Calculated properties

According to SevenNet-0 (machine-learned potential), CdCu2O4 [R3m] has a lowest optical phonon at the zone centre (negative if imaginary) of -118.8 cm⁻¹.

At the PW91 level, Ti2ScKO6 [I-42m] shows a hole mass (harmonic mean over directions) of 1.122 m_e.

According to DFT (PBEsol), SbTe3 [R3m] (keeping the BiTe3 lattice) has a mean distance to the nearest neighbour of 3.134 Å and a mean distance from the Sb site to its 6 nearest neighbours of 3.105 Å.

At the PET-OMat-S+D3(BJ) (machine-learned potential) level, InGa5Al2Sb8 [Cm] shows a bulk modulus of 50 GPa.

At the AM05 level, AgNiRu [Fmm2] (remark: doubtful: it includes the strain energy of another functional's geometry) shows an energy of formation of 0.49 eV/atom.

At the DFT (LDA) level, Ni2GeSi [Pmc21] shows a volume of 12.1 Å³/atom.

At the DFT (PBEsol) level, Zn5Mg3O8 [Pm] (ε_[001] = -1%, uniaxial) shows a volume of 11.8 Å³/atom.

At the DFT (r2SCAN) level, calcium-ferrite-type Co2CaO4 shows a lattice constant a of 8.780 Å, a lattice constant b of 2.905 Å, a lattice constant c of 10.26 Å, a density of 5.630 g/cm³, a mean distance to the nearest neighbour of 1.971 Å and a shortest distance from Ca to its first shell of neighbours of 2.322 Å. When it is measured, a = 8.789, b = 2.901, c = 10.282 Å (powder X-ray diffraction, on the paper's own axes).

At the DFT (PBE) level, CsCl-type LuAu shows a volume of 22.1 Å³/atom. Experiment gives LuAu (Pm-3m) a volume of 21.35 Å³/atom (diffraction).

According to AM05, Cu3Au-type InPt3 has a lowest optical phonon at the zone centre (negative if imaginary) of 105.5 cm⁻¹.

According to DFT (PBE), a two-dimensional (2D) nanosheet of NbVS4 has an energy of formation of -0.97 eV/atom.

At the PBE+U level, CoCsNO4 [Pna21] shows a lattice constant a of 9.372 Å, a lattice constant b of 8.638 Å and a lattice constant c of 5.117 Å.

According to rev-vdW-DF2, a two-dimensional (2D) nanosheet of SnGeS2 (+1.5% in-plane uniaxial strain perpendicular to the shortest lattice vector) has a lattice constant a of 3.838 Å, a lattice constant b of 4.377 Å, a mean distance to the nearest neighbour of 2.500 Å, a height between the outermost atoms of 8.254 Å, a shortest distance from Sn to its first shell of neighbours of 2.622 Å and a longest distance from Sn to its first shell of neighbours of 2.667 Å.

According to DFT (PBEsol), CaBa3 [Fm-3m] has an energy of formation of 0.01 eV/atom.

According to DFT (r2SCAN), VNb3C2N2 [Cm] (ε_[001] = -1%, uniaxial) has a density of states within about 0.2 eV of the Fermi level of 0.547 states/eV per atom.

At the rev-vdW-DF2 level, MoWSTe3 [Imm2] (biaxial ε_∥ = -2%, (010) plane) shows a volume of 23.1 Å³/atom.

At the PBE+D3(BJ) level, W2S3Te [Pmc21] (ε_[100] = -1.2%, uniaxial) shows a volume of 19.1 Å³/atom.

According to SevenNet-l3i5 (machine-learned potential), Ga4InP5 [Imm2] has a volume of 21.9 Å³/atom.

At the PBE+D3(BJ) level, Ga4ZnCdO8 [C2/m] (biaxial ε_∥ = -0.5%, (001) plane) shows a mean electron mass of 0.19 m_e.

At the DFT (PBE) level, a two-dimensional (2D) nanosheet of SnGeRhVTe6 (both in-plane lattice constants changed by +1.2%) (remark: doubtful) shows an electron affinity of 4.78 eV.

According to PBE+D3(BJ), SbPO5 [Cc] (remark: doubtful: it includes the strain energy of another functional's geometry) has an energy of formation of -1.41 eV/atom.

At the PBE0@PBE level, Sn2SSe [Pmn21] (1.5 GPa) shows a computed band gap of 1.55 eV.

According to DFT (PBEsol), TiSiO4 [F-43m] (at 6 GPa) has a static permittivity of 4.7. In experiments on Ti0.5Si0.5O2 (alloy), the static permittivity is 23 (sol-gel film calcined at 600 C, 0.5 kHz to 13 MHz, approximate).

According to PBE+U, Bi3Co2O7 [Cmc21] has an energy of formation of -1.43 eV/atom.

At the DFT (PBEsol) level, HfVSe4 [Pc] shows a mean distance from the Hf site to its 7 nearest neighbours of 2.686 Å.

At the HSE06@PBE level, calcite-type GaBO3 [R-3c] (+2.4% biaxial strain in the (0001) plane, other dimensions held) shows a computed smallest direct gap of 5.361 eV.

At the DFT (PBE) level, TiZrCr2N4 [Pmm2] (ε_[010] = +0.5%, uniaxial) shows a net moment of 0.54 μB/atom.

At the DFT (PBEsol) level, MnThSe3 [Cmcm] (remark: not the ground state) shows a volume of 22.7 Å³/atom. Experiment gives MnThSe3 (Cmcm) a volume of 23.95 Å³/atom (diffraction).

At the DFT (PBE) level, Zr3HfO8 [P-4m2] (biaxial ε_∥ = +3%, (001) plane) shows a mean electron mass of 0.82 m_e.

At the rev-vdW-DF2 level, SnTiSr2O6 [P4/mmm] (9 GPa) shows a computed smallest direct gap of 3.244 eV.

According to DFT (PBEsol), LuYLa2O6 [P3m1] has a lattice constant a of 3.761 Å, a lattice constant c of 11.67 Å, a density of 7.405 g/cm³, a mean distance to the nearest neighbour of 2.310 Å, a shortest distance from Lu to its first shell of neighbours of 2.166 Å and a longest distance from Lu to its first shell of neighbours of 2.221 Å.

According to SevenNet-0 (machine-learned potential), LuScO3 [P-3m1] has a lowest optical phonon at the zone centre (negative if imaginary) of 67.03 cm⁻¹.